Calculated properties

cubic IK₂O₆Y (space group Fm-3m, #225), under biaxial strain of +1% in the (001) plane
functional: DFT-LDA
volume: 14.1 Å³ per atom

In2AlGaPAs3 (space group Cm)
functional: optPBE-vdW
volume: 26.0 Å³ per atom

trigonal As₂CuNi (space group P-3m1, #164)
functional: DFT-LDA
volume: 14.4 Å³ per atom

trigonal C₃Si₂Ti (space group P3m1, #156), under biaxial strain of +1% in the (10-10) plane
functional: DFT (PBEsol)
volume: 11.3 Å³ per atom

hexagonal AgGaHf₄N₂ (space group P-6m2, #187)
functional: DFT (PBEsol)
volume: 15.4 Å³ per atom

rhombohedral Cu₃Se₃TaTe (space group R3m, #160)
functional: AM05+U
volume: 23.6 Å³ per atom

cubic Ar (space group Pm-3n, #223)
functional: DFT-LDA
volume: 31.9 Å³ per atom

tetragonal HfP₂V₃ (space group I4mm, #107)
functional: DFT (PBEsol)
volume: 13.6 Å³ per atom

Sc2RuIr (space group Fm-3m)
functional: DFT (PBEsol)
volume: 16.0 Å³ per atom

monoclinic CdGaInSe₂Te₂ (space group C2, #5), at 2 GPa
functional: HSEsol
volume: 28.6 Å³ per atom

rhombohedral PbS₂Sn (space group R-3m, #166)
functional: DFT (PBEsol)
volume: 24.7 Å³ per atom

monoclinic O₂Te (space group C2, #5)
functional: optPBE-vdW
volume: 16.1 Å³ per atom
measured: O2Te (P41212): volume = 14.70 Å³/atom (diffraction)

orthorhombic O₆PdPt₂Sr (space group Cmmm, #65), under biaxial strain of +1.5% in the (100) plane
functional: SevenNet-0 (machine-learned potential)
volume: 13.1 Å³ per atom

rhombohedral Cu₃In₂Sc₂ (space group R-3m, #166)
functional: HSE12s
volume: 18.8 Å³ per atom

BeCd3Se2Te2 (space group Pmm2)
functional: DFT (PBEsol)
volume: 27.8 Å³ per atom

monoclinic CuP₃Si₂ (space group Cm, #8)
functional: PET-MAD-S 1.6 (machine-learned potential)
volume: 17.8 Å³ per atom

Ta3Ge5As (space group C2)
functional: DFT (PBEsol)
volume: 15.9 Å³ per atom

orthorhombic AgAl₂Co₄Cu (space group Cmmm, #65), under biaxial strain of +4.5% in the (001) plane
functional: HSE06 hybrid DFT
remark: doubtful: the run may have ended in a false, metastable or unconverged electronic or spin state
volume: 13.6 Å³ per atom

rhombohedral Pb₃SeSn₂Te₄ (space group R-3m, #166), under biaxial strain of +1.6% in the (11-20) plane
functional: HSE06 hybrid DFT
volume: 33.2 Å³ per atom

tetragonal CdMg₂O₄Zn (space group I-42m, #121)
functional: AM05
volume: 13.1 Å³ per atom

tetragonal LaLi₄Rh₂ (space group I4/mmm, #139)
functional: r2SCAN meta-GGA
volume: 16.1 Å³ per atom

Ca3Hf2PbO9 (space group P-3m1)
functional: PBEsol0
volume: 13.7 Å³ per atom

tetragonal CaGeP₂ (space group I-42d, #122)
functional: HSE06 hybrid DFT
volume: 23.1 Å³ per atom

cubic HfO₈Pb₆ (space group Fm-3m, #225)
functional: HSE06 hybrid DFT
volume: 18.0 Å³ per atom